{"compound": "La2TiGaO6", "space_group": "P4/mmm", "system": "at 5 GPa", "method": "PBE", "remark": "doubtful", "spin polarisation near the Fermi level [%]": 61.11}
{"compound": "PbZrO3", "space_group": "P4mm", "method": "PBEsol", "formation energy [eV per atom]": -2.6}
{"compound": "B2 CoSi", "method": "SevenNet-l3i5 (machine-learned potential)", "energy relative to the P213 structure [meV/atom]": 194.1}
{"compound": "Zr2HfO6", "space_group": "P-3m1", "method": "LAK", "hole mass (harmonic mean over directions) [m_e]": 0.719}
{"compound": "rock-salt RbBr", "space_group": "Fm-3m", "system": "-1% uniaxial strain along [001]", "measured": "unstrained RbBr (Fm-3m): density 3.36 g/cm³", "method": "PBEsol", "density [g/cm³]": 3.424, "mean distance to the nearest neighbour [Å]": 3.397, "shortest distance from Rb to its first shell of neighbours [Å]": 3.397, "longest distance from Rb to its first shell of neighbours [Å]": 3.435, "mean transverse strain [%]": 0.114}
{"compound": "CoPtCu", "space_group": "P3m1", "system": "+0.8% biaxial strain in the (0001) plane", "method": "EAM (force field)", "energy relative to the unstrained cell [meV/atom]": 1.501, "mean in-plane stress, positive in tension [GPa]": 2.391}
{"compound": "SiNiGe", "space_group": "P63/mmc", "method": "r2SCAN", "volume [Å³ per atom]": 14}
{"compound": "GaBAsSb", "space_group": "R3m", "method": "PBE+D3(BJ)", "bulk modulus [GPa]": 79}
{"compound": "Ge3Si3N8", "space_group": "P-6", "system": "+1% uniaxial strain along [0001]", "method": "HSE06@PBE", "calculated band gap [eV]": 4.3}
{"compound": "Ge2ZrSiN4", "space_group": "I-4", "method": "PET-OMAD-S (machine-learned potential)", "formation energy [eV per atom]": -0.4}
{"compound": "BiSbTe3", "system": "isolated sheet, +1.5% biaxial strain in its plane", "method": "WC", "electron affinity [eV]": 4.4}
{"compound": "Sc5GaN6", "space_group": "P2/m", "method": "PET-MAD-S 1.6 (machine-learned potential)", "remark": "without LO-TO splitting", "highest zone-center phonon [cm⁻¹]": 680}
{"compound": "Al2NP", "space_group": "P3m1", "method": "PBEsol", "lowest optical phonon at the zone centre (negative if imaginary) [cm⁻¹]": 144.4}
{"compound": "Re2O4Cl5", "space_group": "P1", "method": "r2SCAN+rVV10", "remark": "doubtful", "electron effective mass [electron masses]": 4.38}
{"compound": "K4RuIrO6", "space_group": "C2", "method": "PBEsol", "density of states within about 0.4 eV of the Fermi level [states/eV per atom]": 0.483, "spin polarisation near the Fermi level [%]": 1.54, "largest spin moment on one atom [μB]": 0.855}
{"compound": "Na3LiFe4O8", "space_group": "P1", "method": "r2SCAN", "remark": "doubtful: it includes the strain energy of another functional's geometry", "formation energy [eV per atom]": -1.8}
{"compound": "InAlSb2", "space_group": "P-4m2", "system": "+4.5% shear strain between [001] and [110]", "method": "SCAN", "hole mass (harmonic mean over directions) [m_e]": 0.105, "energy relative to the unstrained cell [meV/atom]": 5.897, "shear stress [GPa]": 1.532}
{"compound": "CsAgPb2Br6", "space_group": "P4/mmm", "method": "HSE06@PBE", "calculated smallest direct gap [eV]": 2.330}
{"compound": "SiWS5", "space_group": "I4mm", "method": "PET-OMAD-S (machine-learned potential)", "lowest optical phonon at the zone centre (negative if imaginary) [cm⁻¹]": -137.3}
{"compound": "IrCuAl2", "space_group": "P4/mmm", "system": "at 8 GPa", "method": "PBEsol", "lowest optical phonon at the zone centre (negative if imaginary) [cm⁻¹]": 135.0}
{"compound": "WNi", "space_group": "R-3m", "method": "PET-OMat-S (machine-learned potential)", "remark": "without LO-TO splitting", "highest zone-center phonon [cm⁻¹]": 215}
{"compound": "Sn2SSeTe2", "space_group": "C2/m", "method": "rSCAN", "density of states within about 0.4 eV of the Fermi level [states/eV per atom]": 0.259}
{"compound": "Al3Sb", "space_group": "I4/mmm", "method": "PET-OMat-S (machine-learned potential)", "volume [Å³ per atom]": 20}
{"compound": "HfSiO4", "space_group": "I-4m2", "measured": "HfSiO4 (I41/amd): Young's modulus 297 GPa (powder, nanoindentation)", "method": "LDA", "shear modulus (Hill average) [GPa]": 73.85, "Young's modulus (Hill average) [GPa]": 199.6, "elastic constant C11 [GPa]": 373.6, "elastic constant C12 [GPa]": 130.6, "elastic constant C13 [GPa]": 165.1}
{"compound": "Co6ZnGeC2", "space_group": "P4/mmm", "system": "-1.6% biaxial strain in the (001) plane", "method": "PBE", "density of states within about 0.2 eV of the Fermi level [states/eV per atom]": 0.570}
{"compound": "Ag3PS4", "space_group": "Pmn21", "system": "+2.4% biaxial strain in the (001) plane", "measured": "unstrained Ag3PS4 (Pmn21): volume 21.32 Å³/atom (diffraction)", "method": "SevenNet-0 (machine-learned potential)", "volume [Å³ per atom]": 22}
{"compound": "Bi5SbSeTe8", "system": "isolated sheet", "method": "MS2", "electron effective mass [electron masses]": 0.10}
{"compound": "AsGa2AlN4", "space_group": "P-42m", "method": "PBE", "volume [Å³ per atom]": 12}
{"compound": "Nb2Ru4CuAl3", "space_group": "Amm2", "system": "+1.6% biaxial strain in the (010) plane, other dimensions held", "method": "r2SCAN", "mean distance to the nearest neighbour [Å]": 2.617, "shortest distance from Ru to its first shell of neighbours [Å]": 2.602, "longest distance from Ru to its first shell of neighbours [Å]": 3.175}
{"compound": "Al3PAs2", "space_group": "Imm2", "system": "on the lattice of Ga3PAs2", "method": "GFN1-xTB (tight binding)", "lowest optical phonon at the zone centre (negative if imaginary) [cm⁻¹]": 78.56}
{"compound": "VNbO4", "space_group": "I-4m2", "method": "PBE", "magnetic moment [μB per atom]": 0.3}
{"compound": "Ti2AlC MAX phase", "measured": "a = 3.04, c = 13.6 Å (powder, XRD), density 4.11 g/cm³ (theoretical density from lattice parameters)", "method": "PBEsol", "lattice constant a [Å]": 3.037, "lattice constant c [Å]": 13.63, "density [g/cm³]": 4.111, "mean distance to the nearest neighbour [Å]": 2.284}